## WB4 in P63/mmc
PBEsol results
volume: 8.2 Å³ per atom

## L12 Fe₃Pt in Pm3̄m, cubic, (111) facet
the study of a molecule's splitting in DFT (r2SCAN, on a path from the gas that only a learned potential relaxed) results
remark: on (111)
barrier to splitting gaseous H2S in r2SCAN: 0.00 eV

## orthorhombic Ti₄Zn₃Ga in Pmmm, orthorhombic, (001) facet
RPBE results
adsorption energy of H by RPBE: -0.52 eV
adsorption energy of OH by RPBE: -1.342 eV
adsorption energy of H less that of OH by RPBE: 0.82 eV

## Nb26Au in Im-3m, no spin
r2SCAN results
density: 8.95 g/cm³
cohesive energy: 6.34 eV/atom
states at Fermi level: 1.204 per eV per atom

## tetragonal ZrGe₂O₆ in P4₂/mnm, tetragonal
G0W0 with the Bethe-Salpeter equation (from r2SCAN) results
computed optical gap by G0W0 and the Bethe-Salpeter equation: 4.60 eV
energy of the lowest direct exciton by G0W0 and the Bethe-Salpeter equation: 4.60 eV
computed binding energy of the exciton that the optical gap counts: 0.42 eV

## Ga10Ge2O19 in Cmc21
HSE06 results
computed band gap: 3.44 eV

## tetragonal ordered In₀.₂₅Ga₀.₇₅N₅O₁₄ in I4̄, tetragonal, (110) facet
r2SCAN+rVV10 results
surface energy: 0.18 J/m²

## monoclinic NiCoAs₂S₂ in P2₁, monoclinic
r2SCAN results
net magnetic moment: 0.17 μB per atom

## orthorhombic Ca₅Ga₆O₁₄ in Cmc2₁, orthorhombic, pH: 7
a Pourbaix diagram (r2SCAN, with tabulated energies of ions and oxides) results
driving force to decompose in water at pH 7 and 1.23 V: 0.24 eV per atom
share of its atoms other than O and H that dissolve or leave as gas at pH 7 and 1.23 V: 46 %
volume of the solids with oxygen that it turns into at pH 7 and 1.23 V, over its own: 0.5

## Ag2CdSiS4 in Pmn21, Ti on Ag's site
r2SCAN, against HSE06's band edges results
peak of the defect's emission: 1.17 eV
defect's classical barrier to capture: 1.18 eV

## orthorhombic TiTe₅ in Cmcm, orthorhombic, (021) facet
r2SCAN+D4 results
surface energy: 0.21 J/m²

## cubic DyEr₆S₈ in Fm3̄m, cubic
r2SCAN results
formation energy: -2.33 eV per atom

## triclinic Bi₁₁In₂₀RuSe₄₈ in P1, triclinic
r2SCAN+rVV10 results
largest atomic moment: 3.03 μB
magnetisation: 0.00 T
lead of parallel spins over the best other order: -3 meV per magnetic atom

## La3Si2O in P-1, (112) surface
r2SCAN+rVV10 results
remark: perhaps lowered by a distortion
surface energy: 0.88 J/m²

## triclinic Sr₁₆BiSc₇W₈O₄₈ in P1̄, triclinic
r2SCAN+U results
formation energy: -3.08 eV per atom

## tetragonal BaAg₂Hg₂O₄ in P4/nbm, tetragonal, neutral O vacancy defect
r2SCAN results
change of the net moment by a vacancy: 0.00 μB